Calculations on Tb16WP15 (space group Im-3m) with PBEsol yield a shear modulus μ of 55 GPa and an elastic modulus of 138 GPa.
Calculations on Ga2TeSe2 (space group Cc, No. 9) with r2SCAN+rVV10 yield a V/N of 26.6 Å^3/atom. As measured, Ga2TeSe2 (I41md) has a volume of 28.26 Å³/atom (diffraction).
Calculations on a neutral missing N atom in MAX-phase Zr2InN (N-rich) with PBEsol yield a defect formation energy of 4.78 eV.
Calculations on Tl2ZrTe3 (space group C2/m, No. 12) with r2SCAN+rVV10 yield a net magnetization of 0.00 μB/atom.